Benchmark for Lu2CoB6 (Pbam)

Volume
- experiment: 9.87 Å³/atom (diffraction)
- calculated, r2SCAN: 9.79 Å³/atom